Ba3SrNb2O9 (P63/m): theory against experiment

Volume. Calculations give 16.52 Å³/atom with r²SCAN, 16.3 Å³/atom with r2SCAN+rVV10 and 16.47 Å³/atom with HSE. Experiment gives 16.36 Å³/atom (diffraction).